DFT results

## AlGaSbBi (space group I2$_{1}$2$_{1}$2$_{1}$)
MACE-MPA-0 (machine-learned potential) results
mean atomic volume: 31.4 A^3/atom

## TlAl$_{3}$P$_{4}$ (space group P3m1)
GFN1-xTB (tight binding) results
mean atomic volume: 23.6 A^3/atom

## Zr2TeSe6 (space group C2/m)
r2SCAN+rVV10 results
mean atomic volume: 27.1 A^3/atom

## RbCO$_{3}$ (space group R$\bar{3}$c), (11$\bar{2}$0) biaxial strain, ε = -1.2%
PET-OMat-S (machine-learned potential) results
mean atomic volume: 21.0 A^3/atom
experiment: unstrained RbCO3 (P21/c): volume 15.37 Å³/atom (diffraction)

## InGaAsP (space group R3m)
DFT-PBEsol results
mean atomic volume: 24.3 A^3/atom

## Pd$_{2}$CuSn$_{4}$ (space group R$\bar{3}$m), at 2 GPa
PET-OMAD-S (machine-learned potential) results
mean atomic volume: 20.0 A^3/atom

## Y2AgAuTe (space group P-6m2)
MACE-MPA-0 (machine-learned potential) results
mean atomic volume: 27.0 A^3/atom

## Cs$_{3}$Li$_{3}$P$_{2}$ (space group R$\bar{3}$m)
DFT (r2SCAN) results
mean atomic volume: 32.2 A^3/atom

## PNO (space group Cc), (001) biaxial strain, ε = -1.5%
DFT-PBEsol results
mean atomic volume: 12.4 A^3/atom

## AgLaCuGa$_{2}$ (space group I$\bar{4}$m2)
AM05 results
mean atomic volume: 19.3 A^3/atom

## Pd$_{5}$Ag$_{2}$Cu (space group I4/mmm)
SevenNet-0 (machine-learned potential) results
mean atomic volume: 15.7 A^3/atom

## Ag$_{2}$TiSe$_{3}$ (space group Imm2)
MS-B86bl results
mean atomic volume: 26.2 A^3/atom

## Ti$_{6}$AuPd (space group Pm$\bar{3}$)
rev-vdW-DF2 results
mean atomic volume: 16.1 A^3/atom

## ScGaAlN$_{3}$ (space group Imm2), uniaxial [010] strain of +1.5%
DFT (r2SCAN) results
mean atomic volume: 9.9 A^3/atom

## NbPd6Sb (space group P4/mmm)
DFT-PBEsol results
mean atomic volume: 15.4 A^3/atom

## CuZn2GaTe4 (space group I-42m), -0.8% biaxial strain in the (100) plane
AM05 results
mean atomic volume: 27.4 A^3/atom

## CaPtCuSi$_{2}$ (space group I$\bar{4}$m2)
optPBE-vdW results
mean atomic volume: 17.3 A^3/atom

## Cu$_{10}$AgAu (space group C2/m)
N12 results
mean atomic volume: 12.6 A^3/atom

## Y$_{3}$Al$_{4}$Ge$_{2}$ (space group P$\bar{6}$2m)
DFT-PBEsol results
mean atomic volume: 19.8 A^3/atom

## Mo$_{2}$PtNi (space group I4/mmm)
optPBE-vdW results
mean atomic volume: 14.5 A^3/atom

## SrMgInAl$_{2}$ (space group Imm2)
DFT (LDA) results
mean atomic volume: 23.5 A^3/atom

## GaAlNAs (space group Cc)
DFT (r2SCAN) results
mean atomic volume: 15.8 A^3/atom

## Mg$_{2}$Zn$_{2}$S$_{3}$Se (space group P3m1), uniaxial [11$\bar{2}$0] strain of +2%
hybrid DFT (HSE06) results
mean atomic volume: 22.3 A^3/atom

## TiPd$_{7}$ (space group Fm$\bar{3}$m), (001) biaxial strain, ε = +3%
r2SCAN+SOC results
mean atomic volume: 15.1 A^3/atom

## SrMg$_{6}$Ga$_{2}$ (space group P4/mmm)
PET-OMat-S (machine-learned potential) results
mean atomic volume: 23.8 A^3/atom

## GaAsSSe$_{3}$ (space group P1)
PET-MAD-S 1.6 (machine-learned potential) results
mean atomic volume: 26.9 A^3/atom

## CaInLaGa (space group F$\bar{4}$3m)
PBEsol+D3 results
mean atomic volume: 26.1 A^3/atom

## CBrN (space group Pmmn)
rVV10 results
mean atomic volume: 21.4 A^3/atom

## CdO (space group R3m)
PBE0 results
mean atomic volume: 16.3 A^3/atom
experiment: CdO (Fm-3m): volume 12.95 Å³/atom (diffraction)

## Ba2SrO3 (space group Immm)
SevenNet-0 (machine-learned potential) results
mean atomic volume: 20.6 A^3/atom

## GeSi$_{3}$C$_{3}$Sn (space group R3m)
DFT (LDA) results
mean atomic volume: 13.8 A^3/atom

## CsKNa$_{2}$Te$_{2}$ (space group P$\bar{3}$m1)
DFT-PBEsol results
mean atomic volume: 36.4 A^3/atom